First-principles data

According to DFT-r2SCAN, BaCa3Ag2 in C2/m has an average volume per atom of 35 Å³/atom.
According to DFT-r2SCAN, RuMoP2 in P63/mmc has an average volume per atom of 14 Å³/atom.
According to r2SCAN+rVV10, Tc2MgO8 in P-3m1 has an average volume per atom of 15 Å³/atom.
According to DFT-r2SCAN, ZnCu2Ba3 in P4/mmm has an average volume per atom of 31 Å³/atom.
At the r2SCAN+rVV10 level, C15H12Cl2N2O3 in Cc shows an average volume per atom of 10 Å³/atom.
At the DFT-r2SCAN level, NiCo2Nb in R-3m shows an average volume per atom of 12 Å³/atom.
At the DFT-r2SCAN level, Rh6Cr5Ge in Immm shows an average volume per atom of 14 Å³/atom.
According to DFT-r2SCAN, Sr4PdPt2 in Cm has an average volume per atom of 30 Å³/atom.
At the r2SCAN+U level, PtCuLa2O6 in P21/m shows an average volume per atom of 13 Å³/atom.
According to r2SCAN+rVV10, SbAt3Cl8 in P-1 has an average volume per atom of 32 Å³/atom.
According to r2SCAN+rVV10, La2Sb in P4/nmm has an average volume per atom of 33 Å³/atom. As measured, La2Sb (I4/mmm) has a volume of 32.32 Å³/atom (diffraction).
At the DFT-r2SCAN level, Dy3Si2O6Cl5 in C2/m shows an average volume per atom of 19 Å³/atom.
According to DFT-r2SCAN, α-cristobalite beryllium difluoride has an average volume per atom of 12 Å³/atom. Experiment gives BeF2 (P6222) a volume of 12.43 Å³/atom (diffraction).
According to DFT-r2SCAN, In2Pd6P in P-62m has an average volume per atom of 16 Å³/atom.
At the DFT-r2SCAN level, GaMgY in P63/mmc shows an average volume per atom of 22 Å³/atom. As measured, GaMgY (P-62m) has a volume of 22.47 Å³/atom (293 K, diffraction).
According to r2SCAN+U, PtFeCa2O6 in P21/c has an average volume per atom of 11 Å³/atom.